Calculated properties

According to PBEsol, the CsCl-type MnPd (1 1 0) surface (8.7 Å thick) (remark: not the ground state; doubtful: differences from other cells or methods may come from unequal k-meshes, smearings or other settings) has a largest atomic spin magnetic moment of 4.001 Bohr magnetons. At the PBE level, the BaCo₂As₂ (1 0 1) surface (I4/mmm, #139) (7.3 Å thick) (remark: doubtful) shows a largest atomic spin magnetic moment of 0.000 Bohr magnetons. At the PBEsol+U level, cubic perovskite KMnF₃ (Pm3̄m, #221) shows a largest atomic spin magnetic moment of 4.526 Bohr magnetons. Experimentally, it has an ordered moment of 5.1 μB (perovskite, for Mn, neutron diffraction). According to LDA, CaMn₂Sb₂ (P3̄m1, #164) (with -2.4% equibiaxial strain parallel to (0001) in the ordered crystal's frame) has a largest atomic spin magnetic moment of 3.707 Bohr magnetons. As measured, unstrained CaMn2Sb2 (trigonal CaAl2Si2-type, P-3m1) has an ordered moment of 2.8 μB (for Mn, neutron diffraction).